DFT results

Sc2CdO4 (space group R3m, #160) by MACE-MPA-0 (machine-learned potential) → frequency of the lowest Γ-point optical mode (negative values denote imaginary frequencies) 64.65 cm^-1
NiAu4Ag (space group P4/mmm, #123), strained +3% in shear between [100] and [001] by r2SCAN → mean NN distance 2.743 Å, shortest Ni nearest-neighbour distance 2.619 Å, longest Ni bond length in the first coordination shell 2.903 Å
RbBaBO3 (space group C2/m, #12) by r2SCAN → ρ 4.717 g/cc, mean NN distance 1.824 Å, a-axis lattice constant 9.940 Å, cell parameter along the b axis 6.027 Å, unit cell dimension c 6.797 Å, β angle of the conventional unit cell 103.1 degrees
CuNbO3 (space group C2/m, #12) by HSE06 → theoretical VBM–CBM gap 2.37 eV [lab value: band gap = 1.89 eV (powder, diffuse reflectance)]
Hg3Zn5S5Se3 (space group P3m1, #156), +2.4% (0001) biaxial strain, out-of-plane dimension fixed by PET-OMAD-S (machine-learned potential) → frequency of the lowest Γ-point optical mode (negative values denote imaginary frequencies) 17.52 cm^-1
InGaMo2O8 (space group P-3m1) by TM → directional harmonic mean hole mass ⟨1/mh*⟩⁻¹ 1.787 m_0
PdF2-type MgF2 by PBEsol → polycrystalline shear modulus in the Voigt-Reuss-Hill approximation 59.62 GPa, polycrystalline Young's modulus (Hill) 151.9 GPa, relative energy (rutile phase = 0) 54.12 meV/atom, Poisson's ratio νH in the Hill approximation 0.274, vL (polycrystal) 7.465 km s⁻¹ [lab value: MgF2 (P42/mnm): Young's modulus = 139 GPa; MgF2 (rutile, P42/mnm): shear modulus = 55.06 GPa (polycrystal, 298 K, ultrasonic pulse), Poisson's ratio = 0.26 (single crystal), longitudinal speed of sound = 7.4 km/s (polycrystal)]
Au3Ag2In (space group P-6m2), +1.5% shear strain between [11-20] and [0001] by BEEF-vdW → mean density of states in a window of roughly ±0.2 eV centred on EF 0.292 states/eV per atom, energy difference ΔE with respect to the unstrained lattice 0.316 meV/atom, shear stress τ 0.320 GPa
ordered Mg0.75Zn0.25O (space group Cmmm, #65), (001) in-plane biaxial strain of +2.4% by PBEsol → theoretical smallest valence-to-conduction band gap at the same k-point 3.096 eV
AgCuHgSnTe4 (space group I-4, #82) by HSE06 → ΔEf -0.26 eV per atom
Li2HgBr2I2 (space group P1, #1) by HSE06 → volume per atom 34.1 Å³/atom
LuTaS4 (space group C2/c, #15), +1.5% axial strain along [001] at fixed cross-section by MS0 → theoretical VBM–CBM gap 0.81 eV
CdI2-type SiS2, (0001) in-plane biaxial strain of -1.5% by MACE-MPA-0+D3(BJ) (machine-learned potential) (remark: without LO-TO splitting) → ω_max(Γ) 504 cm^-1 [lab value: unstrained SiS2 (bulk chain structure of edge-sharing tetrahedra, Ibam): highest zone-centre phonon = 630 cm⁻¹ (Raman)]
B5N3Sb2 (space group Imm2) by PBEsol → elastic-constant Debye temperature TD 502.3 K
Ca3SiO (space group Imma) by r2SCAN → frequency of the lowest Γ-point optical mode (negative values denote imaginary frequencies) 10.69 cm^-1
KPF6 (space group R-3, #148) by PBEsol (remark: without LO-TO splitting) → ω_max(Γ) 794 cm^-1